According to r²SCAN, tetragonal Cs2I3BrF2 in No. 107 has a unit-cell edge length a of 6.180 Å, a unit cell dimension c of 15.91 Å, a crystallographic density Dx of 4.179 g/cm³ and a mean nearest-neighbour distance of 2.604 Å.

According to B3PW91, monoclinic NaHgSe in No. 12 (under uniaxial strain of +2% in the [001] direction) has a calculated band-gap energy of 2.35 eV.

At the RPA@r2SCAN level, hexagonal Li2NbVS4 in No. 187 (remark: doubtful: it includes the strain energy of another functional's geometry) shows a formation energy from the elements of -1.47 eV atom⁻¹.

At the r2SCAN+SOC level, triclinic SrCaPd2CuGe3 in No. 1 (under uniaxial strain of +2% in the [001] direction) shows a calculated band-gap energy of 0.00 eV.

At the HSE06+BSE level, monoclinic C4H3N3 in No. 7 (uniaxially strained by +4.5% along [001], zero transverse strain) shows a binding energy Eb of the lowest-energy direct exciton of 2.379 eV, a lowest optically allowed excitonic transition energy of 3.700 eV and a n(589 nm) with excitonic effects of 1.834.

At the r2SCANh level, KYNiCl6 in P312 shows a calculated band-gap energy of 4.18 eV.

According to r²SCAN, FeIr8 in I4/mmm (+3% biaxial strain in the (001) plane) has a mean atomic volume of 14.5 Å³/atom.

At the GGA-PBEsol level, rhombohedral KNaBeGeCl6 in No. 146 ((0001) plane strained biaxially by -2%) shows an electron effective mass m* of 1.17 m_e.

At the r²SCAN level, BaSr3Au4Sn4 in C2/m shows a DOS near EF (about ±0.4 eV) of 0.552 states/eV per atom.

At the PET-OMat-S (machine-learned potential) level, tetragonal Hf3Ti3Ni4Zn2 in No. 139 (I4/mmm configuration, 100% heteroatomic pairs) shows a formation energy from the elements of -0.31 eV atom⁻¹.

According to rev-vdW-DF2, MgSnSeTe in P63mc has an electron effective mass m* of 0.33 m_e.

At the rSCAN level, hexagonal WNi3 in No. 194 shows a DOS near EF (about ±0.2 eV) of 0.902 states/eV per atom.

At the HSE level, rhombohedral cadmium germanium nitride in No. 166 (remark: doubtful) shows a calculated Eg^dir of 0.384 eV.

At the r²SCAN level, ilmenite zinc metastannate shows a calculated Eg^dir of 2.229 eV. Experimentally, it has an optical gap of 3.7 eV (at an unstated temperature, by optical absorption).

According to HSE06+D3(BJ), tetragonal MgCuO2 in No. 107 (remark: doubtful) has a calculated band-gap energy of 0.00 eV.

According to GW (G0W0 from r2SCAN), monoclinic SnSi5N8 in No. 6 (+4.5% shear, axes [010] and [001]) has a calculated Eg^dir of 5.257 eV and a median optical excitation energy of 11.59 eV.